Calculated properties

Compound & Space group & Case & Method & Remark & Result & experimental value \\
\hline
calcium beryllium nitride (CaBe$_2$N$_2$) & I4/mcm & - & a search for hops corrected in HSE06 (with a learned potential, which alone relaxed some or all structures) & - & HSE06-calculated migration energy E$_m$ of Cu_i along the easiest route 0.877 eV & - \\
Mn-Co-Pb compound Mn$_2$CoPb$_3$ & Cmmm & - & r²SCAN & - & volume per atom 22 A^3/atom & - \\
enargite-type copper(I) tetrathiophosphate & - & - & DD-r²SCANH with spin-orbit coupling & - & calculated energy band gap 2.2 eV & - \\
zirconium iron phosphide (ZrFeP) & Pnma & (210) facet, ISPIN = 1 & PBEsol & - & WF 4.1 eV & - \\
wurtzite ZnO & P63mc & - & r²SCAN+rVV10 & - & ΔE$_f$ -1.7 eV per atom & formation enthalpy = -1.816 eV/atom (wurtzite, 298.15 K) \\
Ti$_3$AsN & Cmcm & - & r²SCAN & - & volume per atom 13 A^3/atom & - \\
mercury chromite & Fd-3m & (100) facet & HSE06, as a correction to r²SCAN+rVV10 & - & HSE06-calculated ionization energy (IE) 6.03 eV; EA (HSE06, most stable surface) 3.62 eV & - \\
Sc$_4$GeTe$_3$ & Cmmm & (201) facet & r²SCAN & on (201), next to Ge and Sc & r2SCAN H$_2$* dissociation barrier 0.75 eV; H$_2$ dissociation barrier starting from the gas-phase molecule at the r2SCAN level 0.531 eV; energy of dissociatively adsorbed H$_2$ with adjacent fragments, using the r²SCAN functional 0.44 eV; transition-state energy E$_{TS}$ for dissociative adsorption of H$_2$ (r²SCAN) 0.53 eV & - \\
In(IO$_3$)$_2$(OH)·H$_2$O & P-1 & - & DD-r²SCANH with spin-orbit coupling & - & calculated energy band gap 6.3 eV & - \\
Ru-Be-Ga compound Ru$_2$Be$_2$Ga & P4/mbm & - & r²SCAN & - & crystal density 8.75 g/cm3; energy relative to competing phases -32 meV atom⁻¹; cohesive energy 5.05 eV per atom; density of states at the Fermi level 0.20 per eV per atom & - \\
calcium cadmium tungsten oxide (CaCdW$_2$O$_8$) & I-4 & pH: 7 & a Pourbaix diagram (r²SCAN+rVV10, with tabulated energies of ions and oxides) & - & energy above the Pourbaix hull at pH = 7 and E = 1.23 V 0.03 eV per atom; mole fraction of constituent elements other than O and H leached or evolved as gas at 1.23 V, pH 7 50 %; PBR based on oxygen-containing solid products (pH 7, 1.23 V) 0.5 & - \\
lutetium indium nitride (Lu$_3$InN$_2$) & P6$_3$/mmc & - & r²SCAN & - & volume per atom 17 A^3/atom & - \\
MgBa$_2$Ge$_2$O$_7$ & P-42$_1$m & (101) facet & r²SCAN & - & ΔE_H$_2$O* (r2SCAN) -1.34 eV & - \\
strontium lutetium copper sulfide (SrLuCuS$_3$) & Cmcm & - & derived from a search for surface states (r²SCAN+rVV10) & may differ on a face or cut of like energy & bulk bandgap retention at the surface with a semilocal functional 100 % & - \\
corundum-type Nb$_2$Mg$_4$O$_9$ & - & - & r²SCAN+rVV10 & - & K$_0$ 164 GPa & - \\
Cd3BeS4 & I-42m & - & QSGW & - & calculated energy band gap 3.6 eV & - \\